Ge impurity in Al₂₄Ga₂₄N₄₈ by VASP (PBEsol, Makov-Payne) -> depth of the (+/−) charge transition level -0.525 eV, vertical ionization energy of the defect 1.08 eV
cubic YbPd₂Pb in Fm3̄m by r²SCAN+rVV10 -> calculated band gap 0.0 eV
tetragonal PdAgH(101) slab in P4/mmm by DFT (r2SCAN) -> surface energy γ 0.8 J/m2
As in Si(001) under H at Δμ = −0.21 eV by DFT (r2SCAN) -> γ_surf 0.527 J/m2, Δμ at which the surface clears -1.06 eV, separation from the nearest phase boundary 0.046 eV, energy change upon segregation ΔE_seg -0.952 eV
Ta₂AlC MAX phase, hydrogen interstitial by DFT (r2SCAN) -> interstitial hydrogen binding energy -0.38 eV, V(host + one H atom) − V(host) 0.2 Å³, M_tot(host cell + one H atom) − M_tot(host cell) 0.00 μ_B
Ca2GaTaO6 in P21/c by DFT (r2SCAN) -> magnetization M 0.0 μB/atom
CaRh in Pm-3m by r²SCAN+rVV10 -> crystallographic density Dx 6.19 g/cc, cohesive energy 4.26 eV/atom, density of states at the Fermi energy 0.522 per eV per atom
SiC: 4H-SiC with 2 Al and 3 C added, and 2 Si removed, in charge state −1, structure c127f8 by our DFT code (PBEsol) -> relative energy (starting structure = 0) 0.00 eV
H–Si(O)–O–Si–SH dimers at +1% strain by DFT (PBE) -> sum of the strain and steric energies 0.69 eV per dimer, electron removal energy 4.91 eV
TiN electrode on a dielectric bilayer of 2.1 nm HfO₂ and 0.5 nm SiO₂ with 1 yttrium, 3 nitrogen and 4 molybdenum atoms in the capping, oxygen and contact planes respectively by drift-diffusion with the PBEsol/HSE06 barrier -> threshold voltage 0.542 V, channel charge per unit area 2.55 10¹²/cm²
tetragonal Ca₂Al₆O₁₁ in P4₂/mnm by DFT (r2SCAN) -> formation energy from the elements -3.3 eV/atom
tetragonal HfAu₂(001) slab in I4/mmm by r²SCAN+rVV10 -> surface energy γ 2.0 J/m2
orthorhombic Li₂Si₂O₅ in Ccc2, neutral vacant silicon site, silicon chemical potential at its upper limit by DFT (r2SCAN) -> energy of formation 13.9 eV
hexagonal La₂Os₂Cl(0001) slab in P6̄m2 by DFT (r2SCAN) -> vacuum work function 3.0 eV
tetragonal Cs₂CdSnO₄ in I4̄ by DFT (r2SCAN) -> self-trapped hole level depth 1.28 eV, EST(h⁺) 0.41 eV
rhombohedral Al4C3 in R-3m, start: r²SCAN by GW (G₀W₀@r²SCAN) -> calculated band gap 2.4 eV; vs observed: band gap 2.3 eV (single crystal, optical absorption)
ThPb4Bi in Cmcm by r²SCAN+rVV10 -> cell volume per atom 31 Å3/atom
LuAlO3 in P63/mmc by DFT (r2SCAN) -> high-frequency dielectric constant ε∞ (r2SCAN) 3.59
tetragonal ThIrP in I4₁md by DFT (r2SCAN) -> crystallographic density Dx 12.57 g/cc, energy above the lowest-energy combination of other phases -78 meV/atom, cohesive energy 6.89 eV/atom, density of states at the Fermi energy 0.53 per eV per atom
tetragonal ThAu₂Ga₂ in I4/mmm by DFT (PBE) -> cell volume per atom 21 Å3/atom
HS–Si–Si(NH)–OCH3 dimers at −0.5% strain by DFT (PBE) -> sum of the strain and steric energies 0.98 eV per dimer, electron removal energy 3.93 eV
monoclinic BaPtP in P2₁/c by DFT (r2SCAN) -> crystallographic density Dx 7.98 g/cc, energy above the lowest-energy combination of other phases 8 meV/atom, cohesive energy 4.94 eV/atom, density of states at the Fermi energy 0.04 per eV per atom
Sc4Sn3O12 in P-1 by DFT (r2SCAN) -> crystallographic density Dx 5.48 g/cc, energy above the lowest-energy combination of other phases 29 meV/atom, cohesive energy 6.04 eV/atom
monoclinic NbS₂Cl₂(001) slab in C2/m by HSE06, with the vacuum from r²SCAN+rVV10 -> HSE06 depth of the valence band maximum below the vacuum level 6.11 eV, HSE06 electron affinity of the most stable surface 3.71 eV